| Crystal | Space group | Case | Method | Remark | Result | experiment |
|---|---|---|---|---|---|---|
| SrVNO2 | #46 | on the lattice of SrNbNO2 | DFT-HSE06 | - | theoretical energy band gap 2.8 eV | - |
| MgScTiCSn | #47 | +2.25% uniaxial strain along [010], other dimensions held | HSE03 | without LO-TO splitting | highest-frequency Γ mode without LO–TO splitting 583 1/cm | - |
| HfTaTiSi6 | P2 | - | PET-OMAD-S (machine-learned potential) | - | bulk modulus B0 150 GPa | - |
| Ga2Al4N5As | Cm | - | DFT-PBEsol | - | theoretical energy band gap 0.0 eV | - |
| ZrTi2Pt3GeSi2 | #8 | - | PBEsol+DMFT | - | theoretical energy band gap 1.0 eV | - |
| HgBi2F8 | #12 | - | DFT-HSE06 | - | theoretical energy band gap 4.8 eV | - |
| Lu2BiSbO6 | R3 | - | GAM | doubtful: it includes the strain energy of another functional's geometry | mixing energy relative to LuBiO3 and LuSbO3 in the R3c structure 7.910 meV atom⁻¹ | - |
| CuIn4AlTe8 | #111 | - | PET-OMat-S (machine-learned potential) | - | V/N 35 A^3/atom | - |
| BaMoO4 (barium molybdate) | #11 | - | DFT-r2SCAN | without LO-TO splitting | highest-frequency Γ mode without LO–TO splitting 913 1/cm | BaMoO4 (I41/a): highest zone-centre phonon 892 cm⁻¹ (spontaneous Raman) |
| GaAl2N3 | #71 | -0.75% biaxial strain in the (010) plane | HSEsol | - | theoretical energy band gap 4.1 eV | GaAl2N3 (alloy, P63mc): band gap 4.87 eV (film, optical transmittance and reflectance) |
| HfTiNbAu | P4mm | - | PET-OMat-S (machine-learned potential) | - | G_VRH 43.35 GPa; VRH Young's modulus 117.5 GPa; elastic stiffness coefficient c11 167.9 GPa; elastic stiffness coefficient c12 135.4 GPa; elastic stiffness coefficient c13 107.0 GPa; elastic stiffness coefficient c33 178.5 GPa | - |
| Cu2SnTe3 | #44 | -1.6% biaxial strain in the (001) plane | DFT-HSE06 | - | V/N 29 A^3/atom | - |